Q: What does r2SCAN meta-GGA give for monoclinic ordered Sn0.4375Ge0.1875Si0.375 in Pm, #6 (+3% (010) biaxial strain)?
A: The atomic volume is 27.8 Å³ per atom.

In experiments on GaP0.5As0.5 (alloy, F-43m), the smallest direct gap is 2.04 eV (polycrystal, 1e+17 carriers per cm³, 300 K, electroreflectance).
Task: estimate the GW (G0W0@PBE) result for CuAu-ordered GaP0.5As0.5.
Answer: calculated lowest direct band-gap energy E_dir 1.878 eV

Task: estimate the DFT (PBE) result for monoclinic hafnium vanadium oxide HfV3O8 in C2/m, #12.
Answer: net spin moment 0.25 μB/atom

Task: estimate the DFT (PBE) result for GeHf5N8 in Pm.
Answer: static relative permittivity 14.9

Task: estimate the WC result for WCrB8 in C2/m (+3.6% biaxial strain in the (001) plane).
Answer: calculated bandgap energy 0.00 eV

Experiment gives Sn0.25Ge0.75S (Pnma) a band gap of 1.4 eV (nanostructure, diffuse reflectance).
Task: estimate the rev-vdW-DF2 result for monoclinic ordered Sn0.25Ge0.75S in Pm, #6 (at the lattice parameters of SnGe3Se4).
Answer: calculated bandgap energy 1.30 eV

Task: estimate the DFT-LDA result for tetragonal HfSc2Fe intermetallic in P4/mmm, #123.
Answer: formation energy -0.07 eV per atom

Experimentally, unstrained CdO (rocksalt, Fm-3m) has a highest zone-centre phonon of 262 cm⁻¹ (infrared measurements).
Q: What does DFT-LDA give for zinc-blende CdO (+0.75% (001) biaxial strain) (remark: without LO-TO splitting)?
A: The highest phonon wavenumber at q = 0 (without LO–TO splitting) is 358 1/cm.

Q: What does WC give for rhombohedral sodium lithium niobium oxide NaLiNb2O6 in R3, #146 (-2.4% axial strain in the [0001] direction)?
A: The calculated lowest direct band-gap energy E_dir is 3.273 eV.

Task: estimate the PET-OMat-S (machine-learned potential) result for orthorhombic ordered Ga0.5Al0.5As in Pmc21, #26.
Answer: atomic volume 23.7 Å³ per atom

Task: estimate the HSEsol result for a sheet of Sn2Ge2SSe3 (-0.5% biaxial strain in its plane) (remark: doubtful).
Answer: valence band maximum below the vacuum level 4.43 eV

Task: estimate the PET-OMat-S (machine-learned potential) result for CeNi4Cd in F-43m (+1.5% uniaxial strain along [001], other dimensions held).
Answer: ΔE vs. the undeformed cell 1.805 meV atom⁻¹ and uniaxial stress (tension positive) 2.573 GPa